{"compound": "PdAu4Al", "space_group": "#38", "method": "DFT (PBEsol)", "density of states N(E) averaged over approximately EF ± 0.2 eV [states/eV per atom]": 0.341, "isotropic shear modulus μ (Hill approximation) [GPa]": 29.71, "polycrystalline Young's modulus (Hill) [GPa]": 84.24, "Poisson's ratio (Voigt–Reuss–Hill average)": 0.418, "polycrystalline P-wave velocity [km/s]": 3.646, "aggregate shear-wave velocity VS [km/s]": 1.370}
{"compound": "MnRu2As", "space_group": "#225", "system": "Au dopant on a Ru site, 1 in every 16 substituted", "method": "SevenNet-l3i5 (machine-learned potential)", "energy of substitution [eV]": 1.95}
{"compound": "Be2CdZn2Se5", "space_group": "#160", "system": "neutral native Be interstitial, 40-atom cell, μi = μi(pure element)", "method": "DFT (PBEsol)", "ΔEf [eV]": 2.08}
{"compound": "Ga8Te3SeS4", "space_group": "#1", "system": "neutral native Te interstitial, 32-atom cell, μi = μi(pure element)", "method": "vdW-DF", "remark": "doubtful: it includes the strain energy of another functional's geometry", "ΔEf [eV]": 2.83}
{"compound": "HfTiN2", "space_group": "#194", "system": "(11-20) facet, d_slab = 4.6 Å", "method": "r2SCAN+SOC", "density of states N(E) averaged over approximately EF ± 0.2 eV [states/eV per atom]": 0.555}
{"compound": "Zr2Mo2C3", "space_group": "#160", "system": "(11-20) facet, d_slab = 7.9 Å", "method": "DFT (PBEsol)", "density of states N(E) averaged over approximately EF ± 0.2 eV [states/eV per atom]": 0.680}
{"compound": "Li2BaMnV2O8", "space_group": "#147", "method": "r2SCAN meta-GGA", "a-axis lattice constant [Å]": 5.254, "unit-cell edge length c [Å]": 7.236, "observed": "a = 5.289, c = 7.303 Å (293 K, diffraction)"}
{"compound": "MgCd2Hg2Te5", "space_group": "Imm2", "system": "(010) surface, 9.2 Å film", "method": "vdW-DF-C09", "E_vac − E_CBM [eV]": 3.98}
{"compound": "Ga3N2As", "space_group": "#186", "system": "Mn dopant on a Ga site (next to 4 N), 1 in every 24 substituted", "method": "r2SCAN+rVV10", "remark": "doubtful: the moment doesn't fit the electron count, so bands are partly filled on this k-mesh", "total spin moment per cell [μB]": 4.762, "maximum local spin moment [μB]": 4.120}
{"compound": "Na3MgHP2O8", "space_group": "#2", "system": "neutral P vacancy, supercell size: 45 atoms", "method": "DD-r2SCANH", "remark": "doubtful", "theoretical widest band gap in the vicinity of the Fermi level [eV]": 7.167}
{"compound": "Ca3Mg6Sb2PAs3", "space_group": "P31m", "method": "HLE17", "average electron effective mass [m0]": 0.44}
{"compound": "As2Te3 (arsenic tritelluride)", "space_group": "#2", "system": "S dopant on an As site, 1 in every 14 substituted", "method": "DFT-LDA", "remark": "doubtful: it includes the strain energy of another functional's geometry", "energy of substitution [eV]": 0.97}
{"compound": "MgCd3S2Te2", "space_group": "#8", "method": "DFT-LDA", "remark": "doubtful", "directionally averaged hole effective mass (harmonic mean) [m0]": 0.243}
{"compound": "Pt2ZnGa2", "space_group": "#127", "method": "optPBE-vdW", "density of states N(E) averaged over approximately EF ± 0.2 eV [states/eV per atom]": 0.196}
{"compound": "Au4ZnGe", "space_group": "#70", "system": "(010) facet, d_slab = 6.7 Å", "method": "HSE06 hybrid DFT", "remark": "doubtful: it includes the strain energy of another functional's geometry", "γ_surf [J/m^2]": 0.78}
{"compound": "Mg14InSn", "space_group": "#123", "system": "neutral native Mg interstitial, supercell size: 32 atoms", "method": "r2SCAN+D3(BJ)", "density of states N(E) averaged over approximately EF ± 0.4 eV [states/eV per atom]": 0.372}